compound  symmetry  case  functional  result  lab value
ordered Mg0.5Zn0.5S  I-42d  temperature: 600, bands: hse06, carriers: holes, doping: 19  AMSET without the carriers' screening of phonons (r2SCAN's bands fitted to HSE06's, with spin-orbit coupling)  S (AMSET, p = 10¹⁹ cm⁻³, T = 600 K) 521 uV/K; p-type PF_max (AMSET, 600 K) 13.6 μW/(cm K²); doping-optimised p-type AMSET power factor along the most favourable axis at 600 K 14.4 μW/(cm K²); AMSET p-type PF_best/PF_worst at 600 K and the optimal doping for the best axis 1.1; dimensionless figure of merit at 600 K, optimized over hole concentration, for an assumed phonon thermal conductivity 0.53  -
ordered Mg0.75Cd0.25S  P-43m  -  DFT-HSE06  V/N 23.3 Å³ per atom  -
double perovskite NbScBa2O6  -  -  DFT-r2SCAN  r2SCAN-BTE phonon thermal conductivity at room temperature, maximised over all directions 6.93 W m-1 K-1  -
CuHf2Si2  P4/mbm  -  DFT-r2SCAN  modulus of rigidity 95 GPa; Young's modulus (Y) 236 GPa  -
Ru2HoSiC  Cmcm  -  DFT-r2SCAN  formation energy from the elements -0.71 eV/atom  -
Hf3O  R-3c  (11-26)-oriented surface  DFT-r2SCAN  specific surface energy 2.24 J m-2  -
ordered CdSn0.5Si0.5N2  Pmn2_1  -  DFT-HSE06  net magnetization 0.00 Bohr magnetons per atom  -
Mn3C  Pnma  -  DFT-r2SCAN  plasma frequency anisotropy ωp,mid/ωp,max along the principal axes 0.96; flat-surface solar absorptance 44 %; T_vis (daylight, 200 nm thick film) 0.00 %; localised surface plasmon Q factor (−ε1/ε2) for 555 nm light 0.00; reflectance (555 nm) 53 %; reflectivity difference ΔR between polarisations at λ = 555 nm 7 points  -
Al4Zr2C5  R-3m  -  r2SCAN, quasi-harmonic to first order  mean linear thermal expansion coefficient at room temperature from r2SCAN 5.9 10⁻⁶/K; mean linear CTE (300–1000 K, r2SCAN) 7.49 10⁻⁶/K; thermodynamic Gruneisen parameter γth at room temperature from the r2SCAN meta-GGA 1.39; (∂P/∂T)_V at room temperature (r2SCAN) 3.36 MPa/K  -
Ca3Ga2Ge3O12  Ia-3d  (110) surface  DFT-r2SCAN  ionization potential 6.40 eV  -
BeCdS2  Pna2_1  gap: HSE06, wavelength: 589, thickness: 500  r2SCAN with independent particles and HSE06's gap, at long wavelengths  long-wavelength refractive index (IPA) 2.29; static birefringence Δn (IPA) 0.048  -
Ta3Be2  P4/mbm  -  DFT-r2SCAN  calculated electronic band gap 0.00 eV  band gap = 0 eV (tetragonal, a metal, no gap)
VLiAs  P4/nmm  -  DFT-r2SCAN  V/N 16.1 Å³ per atom  -
mcbirneyite (V2Cu3O8)  -  -  an independent-particle absorption spectrum (r2SCAN+U)  theoretical maximum solar cell efficiency for a film 100 nm thick 16.0 %  -
Bi2GeTe4  R-3m  -  HSE06+D3  formation energy from the elements -0.20 eV/atom  formation enthalpy = -149.8 kJ/mol, or -0.2218 eV/atom (298 K, EMF)
SrSiN2  P2_1/c  -  r2SCAN+rVV10  density 4.38 g/cm^3; ΔE vs. competing phases -93 meV atom⁻¹; energy of cohesion 5.55 eV/atom  -
Mg6SeS5  C2/m  temperature: 300  DFT-HSE06  phonon thermal conductivity along c at room temperature from Boltzmann transport calculations with the HSE06 hybrid functional 6.07 W m-1 K-1  -
Sn2CoFe  P2/m  -  DFT-PBEsol  density 8.72 g/cm^3; ΔE vs. competing phases 24 meV atom⁻¹; N(EF) 0.73 per eV per atom  -
SiS  Cmcm  -  DFT-HSE06  calculated smallest direct gap 0.97 eV; density 1.96 g/cm^3; ΔE vs. competing phases 91 meV atom⁻¹  SiS (phase not stated): density = 1.853 g/cm³ (288 K)
SnTiO4  P-42_1m  -  r2SCAN+U  net magnetization 0.00 Bohr magnetons per atom  -
Sc2Ba2O5  Ima2  -  PBE0  net magnetization 0.00 Bohr magnetons per atom  -
BaY2Te4  Pnma  -  r2SCAN+rVV10  modulus of rigidity 23 GPa; Young's modulus (Y) 58 GPa  -
2H-CoAgO2  P6_3/mmc  -  r2SCAN+U  net magnetization 0.00 Bohr magnetons per atom  -
half-Heusler SnNiTi  F-43m  temperature: 300, grain: 20  Boltzmann equation in PBEsol  average phonon thermal conductivity at room temperature from Boltzmann transport with the PBEsol functional 17.34 W m-1 K-1; lattice thermal conductivity along the least conductive direction at room temperature (BTE, PBEsol) 17.34 W m-1 K-1; PBEsol-BTE phonon thermal conductivity anisotropy factor (maximum/minimum) at room temperature 1.00; average phonon linewidth-to-frequency ratio at room temperature from the Boltzmann transport equation with PBEsol 0.60 %; interband tunnelling share of κ_lat at room temperature (Boltzmann equation, PBEsol functional) 0.00 %; directionally averaged κL at room temperature for 20 nm grains from the PBEsol phonon BTE 4.15 W m-1 K-1  thermal conductivity = 9 W/(m K) (half-Heusler, polycrystal, 298 K, approximate, total)
Zr2PbCaO6  Pmc2_1  -  r2SCAN with the gap of HSE06, with independent particles  film extinction coefficient at 532 nm 0.00; thin-film refractive index (n) at λ = 532 nm 2.27  -
Bi2BaO6  P-31m  -  DFT-r2SCAN  r2SCAN high-frequency relative permittivity 3.98  -
orthorhombic BaSi2  -  -  DFT-HSE06  calculated smallest direct gap 1.41 eV  BaSi2 (Pnma): smallest direct gap = 1.39 eV (film, 500 nm, 295 K, direct absorption edge from photocurrent spectrum)
PtGeSe  Pca2_1  -  AMSET (on r2SCAN's bands)  electron mobility (μe) in the PD 902.7 cm² V⁻¹ s⁻¹; photodiode hole mobility μh 340.3 cm² V⁻¹ s⁻¹  -
thortveitite-type Er2Si2O7  -  -  DFT-r2SCAN  bulk modulus K 157 GPa  -
Bi3SbO7  Cmcm  -  DFT-r2SCAN  bulk modulus K 142 GPa  -
InCu5  P-62m  -  DFT-r2SCAN  V/N 13.0 Å³ per atom  -
tetragonal double perovskite WCdSr2O6  I4/m  -  DFT-r2SCAN  V/N 13.6 Å³ per atom  -